Compound; Space group; Case; Method; Remark; Volume [Å³/atom]; lab value
SiWO5; Pm; -; PBEsol; -; 13.5; -
L12 Pt3Fe; Pm-3m; -; PBE; not the ground state; 14.9; volume 14.42 Å³/atom (diffraction)
MgZn3O4; P3m1, No. 156; +1.2% biaxial strain in the (11-20) plane; rigid-ion Morse (force field); -; 11.8; -
Ga2PSb; P-4m2, No. 115; P-4m2 order with 17% unlike pairs; r2SCAN; -; 24.3; -
ScInO3; R3c; -1% biaxial strain in the (0001) plane; PET-OMAD-S (machine-learned potential); -; 12.1; -
rock-salt aluminium antimonide; Fm-3m, No. 225; -; r2SCAN; -; 23.5; AlSb (F-43m): volume 28.86 Å³/atom (diffraction)
cubic lead(II) zirconate; -; -; PBE; -; 14.8; PbZrO3 (Pbam): volume 14.25 Å³/atom (300 K, diffraction)
Li5TaSe5; C2/m; -; MACE-MPA-0 (machine-learned potential); -; 21.3; -
Co2Al5; P6_3/mmc, No. 194; -1.5% biaxial strain in the (0001) plane; PBEsol; -; 13.2; unstrained Co2Al5 (P63/mmc): volume 13.67 Å³/atom (diffraction)
In4SbBi3; Amm2; +1.6% uniaxial strain along [010]; PBEsol; -; 28.9; -
L1₁-ordered PtCu; -; -; PET-OMat-S (machine-learned potential); -; 13.9; -
Al4Hf3C6; R-3m; -0.75% biaxial strain in the (0001) plane; PBEsol; -; 11.6; -
InGaAl2O6; Cm, No. 8; -3% biaxial strain in the (100) plane; PBE; -; 10.9; -
GeSi3; R3m, No. 160; at 0.5 GPa; PET-OMAD-S (machine-learned potential); -; 20.5; -
Mg14AlSb; P-6m2; -1.2% biaxial strain in the (10-10) plane; BLYP; -; 22.9; -
YScB2S6; R-3, No. 148; -; r2SCAN; -; 20.6; -
AlGa3N4; Pm-3m, No. 221; -; SevenNet-0 (machine-learned potential); -; 9.4; -
niobium(IV) sulfide; P-3m1, No. 164; -; GFN1-xTB (tight binding); -; 15.3; -
CuPt-ordered InGaSb2; R3m; -; TPSS; -; 32.6; -
aurous iodide; P4_2/ncm, No. 138; -; optB88-vdW; -; 33.1; volume 32.48 Å³/atom (diffraction)
Co2PtPdSi2; P-4m2; +1.5% uniaxial strain along [001]; PBE; -; 14.0; -
CoNiAl2; P4/mmm, No. 123; at 16 GPa; LDA; -; 10.4; -
calcite-type gallium orthoborate; -; +2.4% biaxial strain in the (0001) plane; PBEsol; -; 8.9; unstrained GaBO3 (R-3c): volume 8.53 Å³/atom (100 K, diffraction)
CsB2C6; Amm2; +1.6% uniaxial strain along [010]; PBE; -; 15.8; -